Calculated properties

Crystal; Space group; Case; Method; Remark; Result; measured
La6ZnSi2; Immm, no. 71; -; r²SCAN; -; net magnetization 0.00 μ_B/atom; -
beta-Si3N4; P63/m; -; r²SCAN; -; "optical permittivity ε_opt 4.00; minimum optical vibrational frequency 185 1/cm; maximum zone-center phonon frequency with LO-TO splitting 1145 1/cm; reciprocal effective permittivity for polarons (1/ε∞ − 1/ε0) 0.1199"; electronic permittivity 4
CsCl-type ScCo; -; -; r²SCAN; -; "maximum atomic magnetic moment μ_max 1.18 Bohr magnetons; μ_0M_s 0.00 T; Fermi-level spin polarization magnitude 0.00 %"; -
NdMg5Sb4; P-3m1; -; r²SCAN; -; "unscreened plasma frequency ωp from the r²SCAN functional 2.67 eV; ρ(300 K) for 8 nm × 8 nm wire from r2SCAN 63.7 micro-ohm cm; phonon contribution to the resistivity at 77 K (Ziman formula, r2SCAN meta-GGA) 12.13 micro-ohm cm; electron transport lifetime τtr at 300 K (Drude model, r2SCAN) 11.8 fs; phonon-limited temperature coefficient of resistivity α (r2SCAN, 300 K) 0.346 % per K; resistivity anisotropy ρ_max/ρ_min (r2SCAN) 11.48"; -
Cu5ZnP; P4/mmm; -; phonons alone in r2SCAN, at 300 K; -; electron MFP at 300 K from r²SCAN 9.9 nm; -
Sc2Te3; R-3c; (0001) surface; r²SCAN; -; IP 5.83 eV; -
In3SbSe6; C2/m, no. 12; -; r²SCAN; -; r2SCAN electronic dielectric constant 9.68; -
Hf4CN3(01-15); R-3m, no. 166; -; r²SCAN; -; workfunction 3.10 eV; -
SrNiSi3; I4mm, no. 107; -; isotropic Eliashberg theory in r2SCAN; -; superconducting critical temperature Tc (isotropic Migdal–Eliashberg, r2SCAN, with any spin–orbit coupling correction) 0.8 K; -
Hf5ZrN6; C2/m; -; r²SCAN; -; atomic volume 11.7 Å^3/atom; -
sinoite (disilicon dinitride oxide); -; -; r2SCAN+rVV10; without LO-TO splitting; top zone-centre optical mode 1081 1/cm; -
ordered Bi2Se1.5S1.5(013); Pmc2_1, no. 26; -; r2SCAN+rVV10; -; E_surf 0.37 J/m2; -